Crystal  Symmetry  Case  experiment  Theory  Remark  Result
Mo<sub>3</sub>Cr<sub>2</sub>  No. 123  +2.4% uniaxial strain along [001], other dimensions held  -  LAK  -  theoretical band gap 0.00 eV
ordered Mg<sub>0.6</sub>Hg<sub>0.4</sub>Te  No. 119  -  -  HSEsol  -  mean electron effective mass 0.13 electron masses
K<sub>2</sub>CuAuBr<sub>6</sub>  No. 139  -  -  HSE06  -  theoretical band gap 0.77 eV
Ni<sub>3</sub>Tl<sub>2</sub>SeS  No. 160  on the lattice of Pd3Tl2SeS  -  PBEsol  -  elastic constant C33 37.45 GPa; elastic constant C44 16.03 GPa; Poisson's ratio (Hill average) 0.341; longitudinal speed of sound in a polycrystal 2.017 km/s; transverse speed of sound in a polycrystal 0.990 km/s; elastic Debye temperature 122.4 K
Au<sub>2</sub>MoO<sub>4</sub>  No. 227  -  -  PET-OMAD-S (machine-learned potential)  -  lowest optical phonon at the zone centre (negative if imaginary) -142.4 cm⁻¹
CuAgCdSnSe<sub>2</sub>Te<sub>2</sub>  No. 1  -  -  PET-MAD-S 1.6 (machine-learned potential)  -  shear modulus (Hill average) 16.04 GPa; Young's modulus (Hill average) 43.20 GPa; Poisson's ratio (Hill average) 0.347; longitudinal speed of sound in a polycrystal 3.424 km/s; transverse speed of sound in a polycrystal 1.658 km/s; elastic Debye temperature 180.5 K
Ir<sub>7</sub>Sn  No. 225  +1.6% uniaxial strain along [110]  -  PET-MAD-S 1.6 (machine-learned potential)  -  volume 14.9 Å³ per atom
Nb<sub>2</sub>Ti<sub>4</sub>Co<sub>3</sub>  No. 164  -  -  PBEsol  -  density 7.334 g/cm³; mean distance to the nearest neighbour 2.554 Å; lattice constant a 4.292 Å; lattice constant c 7.863 Å; mean distance from the Co site to its first shell of neighbours 2.739 Å
LiNi<sub>2</sub>IO<sub>6</sub>  No. 146  -  -  HSE06  -  volume 10.5 Å³ per atom
NiPt6In  P4/mmm  +1% biaxial strain in the (100) plane  -  r²SCAN  -  volume 15.3 Å³ per atom
MnCo<sub>5</sub>Ga<sub>6</sub>  No. 71  -  -  PET-OMat-S (machine-learned potential)  -  volume 12.3 Å³ per atom
CaLaIrZn  No. 38  -  -  PBEsol  -  lowest optical phonon at the zone centre (negative if imaginary) 78.19 cm⁻¹
β-oxygen  -  -  -  rev-vdW-DF2  -  shear modulus (Hill average) 1.96 GPa; Young's modulus (Hill average) 5.23 GPa; elastic constant C11 8.14 GPa; elastic constant C12 4.75 GPa; elastic constant C13 0.88 GPa; elastic constant C33 17.80 GPa
C<sub>16</sub>Co<sub>3</sub>CrNO<sub>14</sub>  No. 11  at 2 GPa  -  DD-RSH-CAM  -  theoretical smallest direct gap 4.818 eV
Ca5Ag4Al  P4/mmm  -  -  HSE06  -  formation energy -0.24 eV per atom
MnIrO<sub>4</sub>  No. 10  -  -  rVV10  -  density of states within about 0.2 eV of the Fermi level 0.477 states/eV per atom; spin polarisation near the Fermi level 45.05 %; largest spin moment on one atom 2.624 μB
MnRhCoGe  No. 216  -  a = 5.89 Å (LiMgPdSn-type (Y-type) cubic Heusler, 300 K, powder XRD)  PBEsol  -  lattice constant a 5.848 Å; density 9.611 g/cm³; mean distance to the nearest neighbour 2.532 Å; shortest distance from Ge to its first shell of neighbours 2.532 Å; longest distance from Ge to its first shell of neighbours 2.532 Å
FeCoNi<sub>2</sub>B<sub>4</sub>  No. 6  -  -  PBEsol  -  density of states within about 0.2 eV of the Fermi level 0.427 states/eV per atom
In2Al4As5Sb  P3m1  -0.5% biaxial strain in the (0001) plane  -  HSE06  -  mean electron effective mass 0.11 electron masses
KNp<sub>2</sub>Te<sub>6</sub>  No. 71  +2% biaxial strain in the (001) plane  -  r²SCAN+SOC  doubtful: the k-mesh, or the interpolation on it, may be too coarse  net magnetic moment 0.69 μB per atom
Hf<sub>5</sub>Zn<sub>3</sub>  No. 123  -1% biaxial strain in the (001) plane  -  PBEsol  -  volume 18.5 Å³ per atom
GaAl<sub>5</sub>P<sub>4</sub>As<sub>2</sub>  No. 8  +2% biaxial strain in the (001) plane, other dimensions held  -  PBEsol  -  theoretical smallest direct gap 1.369 eV
ordered Mg<sub>0.125</sub>Hg<sub>0.875</sub>S<sub>0.5</sub>Se<sub>0.5</sub>  No. 156  -  -  PET-OMat-S (machine-learned potential)  -  shear modulus (Hill average) 15.05 GPa; Young's modulus (Hill average) 40.58 GPa; elastic constant C11 64.54 GPa; elastic constant C12 36.29 GPa; elastic constant C13 30.85 GPa; elastic constant C33 75.63 GPa
SrScIr<sub>2</sub>Ga<sub>2</sub>  No. 164  -  -  HSEsol  without LO-TO splitting  highest zone-center phonon frequency 276 cm⁻¹